Computed values

With HSE06, we obtain for YZr2Ni9 (R-3m) an average volume per atom of 13.4 Å^3/atom. With PET-OMAD-S (machine-learned potential), we obtain for In3Al2P4As (Cm) an average volume per atom of 23.8 Å^3/atom. With PBEsol, we obtain for Ba2AgPd3Zn4 (C222) an average volume per atom of 20.7 Å^3/atom. With r2SCAN, we obtain for Ti2Pd2GaBi (I-42d) an average volume per atom of 19.2 Å^3/atom. Calculations on Y8Si3Ge5O28 (P1) with HSE06 yield an average volume per atom of 12.7 Å^3/atom. Calculations on SrPb2Se3 (C2/m) with HSE06 yield an average volume per atom of 30.0 Å^3/atom. Calculations on SnC4Si7 (Cm) with PBEsol yield an average volume per atom of 13.5 Å^3/atom. Calculations on InAl2Se3 (C2/m) with r²SCAN+D3(BJ) yield an average volume per atom of 26.7 Å^3/atom. With r2SCAN, we obtain for Sc4AlAs3Se3 (Pmm2) an average volume per atom of 28.6 Å^3/atom. With PET-OMAD-S (machine-learned potential), we obtain for Pt7Zn2 (P-31m) an average volume per atom of 14.6 Å^3/atom. With r2SCAN, we obtain for GeSi2O6 (C2/c) an average volume per atom of 14.5 Å^3/atom. Calculations on Fe2Pt3 (Fdd2) with PET-OMat-S (machine-learned potential) yield an average volume per atom of 14.6 Å^3/atom. Calculations on Hf5TiTe6 (P-62m) with r²SCAN+rVV10+SOC yield an average volume per atom of 22.8 Å^3/atom. With PBEsol, we obtain for Au5Ag2Cu (I4/mmm) an average volume per atom of 16.2 Å^3/atom. With r2SCAN, we obtain for BaMg2N2O8 (P-3) an average volume per atom of 13.4 Å^3/atom. With HSE06+D3, we obtain for HgB2C8N8 (P-3m1) an average volume per atom of 16.7 Å^3/atom. Calculations on FeRu3Al12 (Amm2) with r2SCAN yield an average volume per atom of 16.7 Å^3/atom. With r2SCAN, we obtain for Ag2HgGeTeS3 (P1) an average volume per atom of 25.0 Å^3/atom. Calculations on C16N8H48BrCl3 (P1) with PBEsol (remark: doubtful: the cell isn't fully relaxed) yield an average volume per atom of 8.7 Å^3/atom. With PBEsol, we obtain for Ba2IrPdIn4 (Amm2) an average volume per atom of 25.4 Å^3/atom. Calculations on Hg3STe2 (I-4m2) with PBEsol yield an average volume per atom of 31.4 Å^3/atom. Calculations on IrSbTe (P213) with HSE06 yield an average volume per atom of 21.9 Å^3/atom. When In2S3 (R-3c) is measured, the volume is 21.83 Å³/atom (diffraction). Calculations on In2S3 (Pbam) with rVV10 yield an average volume per atom of 24.7 Å^3/atom. Calculations on InTeS2 (R-3m) with r²SCAN+D3(BJ) yield an average volume per atom of 25.1 Å^3/atom. Calculations on K2Y2Si2SeS7 (P1) with PBEsol yield an average volume per atom of 24.4 Å^3/atom. Calculations on Cd3HgO4 (Pmn21) with r2SCAN yield an average volume per atom of 16.6 Å^3/atom. With PBEsol, we obtain for Ni3Te2Se4 (C2/m) an average volume per atom of 18.6 Å^3/atom. With HSE06, we obtain for Rb2SSe2 (Cmc21) an average volume per atom of 34.9 Å^3/atom. Calculations on Hf3ZrRu4Co16 (P-43m) with PBEsol yield an average volume per atom of 12.3 Å^3/atom. With PBEsol, we obtain for La5YAg4 (P4/mmm) an average volume per atom of 27.8 Å^3/atom. Calculations on V2IrRh5 (Amm2) with HSE12s yield an average volume per atom of 13.1 Å^3/atom. Calculations on Sc4FeZn3 (P4/mmm) with PBEsol yield an average volume per atom of 17.1 Å^3/atom.